DFT results

Q: What does LAK give for Ru2CoAg intermetallic (Pmmm)?
A: The magnetic moment is 1.39 μB/atom.

Q: What does PBE+U give for Ba4La2Fe7O15 (barium lanthanum iron oxide) (Cmmm)?
A: The magnetic moment is 1.07 μB/atom.

Q: What does PBE+U give for cesium sodium gadolinium chloride double perovskite?
A: The magnetic moment is 0.70 μB/atom.

Task: estimate the PBEsol result for CrNbC2 (chromium niobium carbide) (P4/mmm).
Answer: magnetic moment 0.42 μB/atom

Task: estimate the PBE result for Sr2RuNbO6 (strontium ruthenium niobium oxide) (P4/mmm) (-0.8% biaxial strain in the (110) plane).
Answer: magnetic moment 0.12 μB/atom

Q: What does PBEsol give for TaV2MoO6 (tantalum vanadium molybdenum oxide) (R3) (-0.5% uniaxial strain along [0001])?
A: The magnetic moment is 0.32 μB/atom.

Task: estimate the PBE result for Co3Pd2Ni3 intermetallic (Pm) (+1% biaxial strain in the (001) plane).
Answer: magnetic moment 1.02 μB/atom

Task: estimate the PBE result for A15 vanadium-gallium (Pm-3n) (spins ferromagnetic).
Answer: magnetic moment 0.20 μB/atom

Task: estimate the r2SCAN result for V3Fe2PbO8 (vanadium iron lead oxide) (Ama2).
Answer: magnetic moment 0.07 μB/atom

Q: What does PBE give for Fe2Pt3Ni3 intermetallic (P-4m2)?
A: The magnetic moment is 1.19 μB/atom.

Task: estimate the PBE result for L10 PdFe (spins alternating (110) planes).
Answer: magnetic moment 0.00 μB/atom
As measured, PdFe (alloy, Fm-3m) has a saturation moment per atom of 1.685 μB (magnetic induction).

Q: What does PBE give for Nb3Fe2CoB (niobium iron cobalt boride) (Fd-3m)?
A: The magnetic moment is 0.57 μB/atom.

Task: estimate the PBE+U result for EuFe2Pt4Ga6 (Immm).
Answer: magnetic moment 0.00 μB/atom

Task: estimate the PBE result for Eu3Pt4In4 intermetallic (I-43m).
Answer: magnetic moment 1.90 μB/atom

Task: estimate the r2SCAN result for C15 GdNi2.
Answer: magnetic moment 0.00 μB/atom
When it is measured, the saturation moment per atom is 2.37 μB (cubic Laves, 4.2 K).

Q: What does PBE give for InMnH3 (indium manganese hydride) (R3m)?
A: The magnetic moment is 0.23 μB/atom.